Computed values

GaAl$_{3}$N$_{4}$ (Pmn2$_{1}$, orthorhombic) by PBEsol → calculated VBM–CBM gap 3.51 eV [expt.: Al0.75Ga0.25N (alloy, wurtzite, P63mc): band gap = 5.25 eV (film, 300 K, deep-UV photoluminescence)]
beta-Si3N4 (P63/m), +2.25% shear strain between [0001] and [1-100] by r²SCAN → ε$_{s}$ 7.7 [expt.: unstrained Si3N4 (P63/m): static permittivity = 7.9 (ceramic, hot-pressed, at 10 GHz)]